Calculated properties

| formula | symmetry | case | functional | remark | result | lab value |
|---|---|---|---|---|---|---|
| Ba2LaHfO6 | C2/m | Zr substituting for Hf, 1 in 4 | r2SCAN | - | substitution energy 0.3 eV | - |
| CdZn3Te4 | #160 | - | HISS | - | theoretical band gap 2.1 eV | - |
| CoNi2B | #63 | - | MACE-MPA-0 (machine-learned potential) | - | bulk modulus 218 GPa | - |
| Hf2WTiO8 | #6 | Nb_Hf (site 1 of 2), on 1 of 4 sublattice sites | HSE06 | doubtful: the cells may be in different spin or electronic states, so their differences needn't come from the stated change | total spin moment per cell 3 Bohr magnetons | - |
| Sc8P3S4 | #12 | - | AM05 | - | electronic DOS in a window of about ±0.4 eV centered on the Fermi energy 0.419 states/eV per atom | - |
| layered LiRhO2 | #166 | Na_Li, on 1 of 13 sublattice sites | r²SCAN+rVV10 | - | substitution energy 0.5 eV | - |
| Hf2Ti3Rh | #166 | neutral Hf_Ti, 24-atom supercell, elemental reference states | GAM | doubtful: it includes the strain energy of another functional's geometry | energy of formation 0.5 eV | - |
| Cd4ZnHgS6 | #8 | - | HSE06 | - | strong optical absorption onset E_onset at 10 μm⁻¹ 3.130 eV; power reflection coefficient at 589 nm 20.00 %; RI at 589 nm 2.577; imaginary part of the refractive index at 589 nm 0.300; RI at 193 nm 2.809; imaginary part of the refractive index at 193 nm 1.461 | - |
| Rh2Pt | #164 | Ir_Pt, on 1 of 9 sublattice sites | MACE-MPA-0 (machine-learned potential) | - | substitution energy 0.1 eV | - |
| Ir2PtGe4 (0 0 1) | #12 | 16.9 Å thick | r2SCAN | - | electronic DOS in a window of about ±0.2 eV centered on the Fermi energy 0.397 states/eV per atom | - |
| CuTi2Sb3 | #115 | As_Sb (5-fold site), on 1 of 12 sublattice sites | r2SCAN | - | substitution energy -0.4 eV | - |
| Al4NP3 | Cm | O substituting for N, 16.7% O | r2SCAN | - | lattice parameter along the a axis 12.15 Å; b lattice parameter 3.730 Å; c 6.356 Å; relative change in volume per atom 0.954 % | - |
| Sc2Te3 (0 1 0) | #12 | 12.2 Å thick | HSE06 | - | IP 5.3 eV | - |
| CaYPt2 | #123 | - | r²SCAN+SOC | - | V/N 21 A^3/atom | - |
| Mg2ZnCdSSe3 | #8 | - | r2SCAN | - | formation energy from the elements -1.2 eV/atom | - |
| Mg2Ga (10-10) | #155 | 9.2 Å thick | AM05 | - | electronic DOS in a window of about ±0.2 eV centered on the Fermi energy 0.384 states/eV per atom | - |
| cubic Cs2NaFeCl6 | - | - | PBEsol | - | maximum site-projected spin moment 3.900 Bohr magnetons | ordered moment 3.4 μB (for Fe, 1.5 K, neutron powder diffraction) |
| Sc2InAlN4 (1 1 0) | #123 | 8.9 Å thick | HSE12 | - | E_vac − E_CBM 2.8 eV | - |
| ZrSHBr | - | neutral S_Br in a sheet, 48-atom supercell, elemental reference states | PET-OMat-S (machine-learned potential) | - | energy of formation 0.6 eV | - |
| CdZn3SeTe3 | #8 | - | Stillinger-Weber (force field) | - | V/N 28 A^3/atom | - |
| Y2CoNiB2N2 | #115 | Cd_Co, on 1 of 4 sublattice sites | HSE06 | - | substitution energy 2.1 eV | - |
| In4Se3S | P1 | - | LDA | - | hole eff. mass (directional harmonic avg.) 0.292 m_0 | - |
| Cs2K2ZnSb2 | #166 | neutral V_Zn, 28-atom supercell, elemental reference states | r2SCAN | - | energy of formation 1.3 eV | - |
| Ti2NbCN2 | #107 | - | PBEsol | - | bulk modulus 298 GPa | - |
| Pt3Ni | #187 | neutral V_Pt (next to 3 Ni and 9 Pt), in the platinum-rich limit, using a cell of 36 atoms | r2SCAN | doubtful: the cells may be in different spin or electronic states, so their differences needn't come from the stated change | energy of formation 0.7 eV | - |
| LaYBi | #139 | - | LDA | - | electronic DOS in a window of about ±0.4 eV centered on the Fermi energy 0.987 states/eV per atom | - |
| FeCoPdNi | P4mm | (110) surface, 5.4 Å film | vdW-DF-C09 | - | E_vac − EF 4.6 eV | - |
| In6N2P3As | P3m1 | S substituting for N (site 2 of 2), 1 in 8 | PBEsol | doubtful: the moment doesn't fit the electron count, so bands are partly filled on this k-mesh | total spin moment per cell 0.554 Bohr magnetons; maximum site-projected spin moment 0.031 Bohr magnetons | - |
| In3NP2 | #8 | neutral V_In (site 4 of 6), 36-atom supercell, elemental reference states | PBEsol | - | energy of formation 2.2 eV | - |
| Ge6Si5C | Cm | - | PBEsol | - | electronic DOS in a window of about ±0.4 eV centered on the Fermi energy 0.100 states/eV per atom | - |
| CoNi | - | (001) film, about 8 Å thick ({10-11} on the underlying hexagonal axes), with Mn for the outermost Co | vdW-DF | - | electronic DOS in a window of about ±0.2 eV centered on the Fermi energy 1.299 states/eV per atom; spin polarisation of the electronic states near the Fermi level -48.90 %; maximum site-projected spin moment 3.349 Bohr magnetons | - |
| ZrAu2Ga (1 1 0) | #225 | 7.0 Å thick | r2SCAN | - | theoretical band gap 0.0 eV | - |